Simulation summary

[DFT-PBEsol] Ca4ZnCdN4 in Cmmm: bulk modulus = 85 GPa
[SevenNet-l3i5 (machine-learned potential)] Fe5Co3B8 in Pmm2: bulk modulus = 272 GPa
[DFT-PBEsol] Al4TiGeO10 in Amm2: bulk modulus = 199 GPa
[DFT-PBEsol] Ga3AlP2As2 in Fmm2: bulk modulus = 78 GPa
[MACE-MPA-0 (machine-learned potential)] Y6MnSn2 in P-62m: bulk modulus = 43 GPa
[DFT-PBEsol] Ni2CuAl4 in C2/m: bulk modulus = 136 GPa
[PET-OMAD-S (machine-learned potential)] V3MoRu12 in Imm2: bulk modulus = 283 GPa
[MACE-MPA-0 (machine-learned potential)] V3W3Mo in P-1: bulk modulus = 285 GPa
[PBEsol0] MgS in F-43m: bulk modulus = 62 GPa; vs observed: MgS (Fm-3m): bulk modulus = 78.9 GPa (powder, high-pressure equation of state)
[MACE-MPA-0 (machine-learned potential)] TiAlV2C4 in C2/m: bulk modulus = 264 GPa
[PET-OMat-S (machine-learned potential)] La3Cu in Pnma: bulk modulus = 29 GPa
[EAM (force field)] Au4Ag5 in I4/mmm: bulk modulus = 122 GPa
[MACE-MPA-0 (machine-learned potential)] MgPb2S3 in Immm: bulk modulus = 53 GPa
[PET-OMat-S (machine-learned potential)] MgHfPt2Bi2 in I-42d: bulk modulus = 92 GPa
[BEEF-vdW] Sb2TeSe2 in C2/m: bulk modulus = 15 GPa
[MACE-MPA-0 (machine-learned potential)] Zr2Co in I4/mcm: bulk modulus = 121 GPa; vs observed: bulk modulus = 100 GPa (tetragonal CuAl2-type, 303 K, high-pressure synchrotron XRD)
[SevenNet-0+D3(BJ) (machine-learned potential)] In3GaSe2S2 in Pm: bulk modulus = 32 GPa
[PET-OMat-S (machine-learned potential)] MnFe6Ga in P-6m2: bulk modulus = 152 GPa
[MACE-MPA-0+D3(BJ) (machine-learned potential)] La4PbGeI4 in C2/m: bulk modulus = 26 GPa
[r2SCAN+D3(BJ)] Sb2SSe2 in C2/m: bulk modulus = 36 GPa
[r2SCAN+D3(BJ)] BaSrTl4O4 in P2/m: bulk modulus = 38 GPa
[DFT-PBEsol] FePd3Pt in Cm: bulk modulus = 212 GPa
[PET-OMAD-S (machine-learned potential)] Li4Sr4As3P in Pm: bulk modulus = 40 GPa
[DFT-PBEsol] HfPtGa6 in R-3m: bulk modulus = 98 GPa
[MACE-MPA-0 (machine-learned potential)] Cs2RuCl4Br2 in I4/mmm: bulk modulus = 8 GPa
[DFT-PBEsol] LaVN2 in P3121: bulk modulus = 148 GPa
[DFT-PBEsol] CaAuSb in P63mc: bulk modulus = 65 GPa
[DFT-PBEsol] In2Al2PSb2As in Cmm2: bulk modulus = 57 GPa
[SevenNet-0 (machine-learned potential)] MgBeSnPbP4 in I-4: bulk modulus = 57 GPa
[DFT-PBEsol] AgCuF6 in R-3: bulk modulus = 25 GPa
[DFT-PBEsol] CsYSnCl6 in P312: bulk modulus = 13 GPa
[DFT-PBEsol] ordered Ta0.375Nb0.625N in P-6m2: bulk modulus = 350 GPa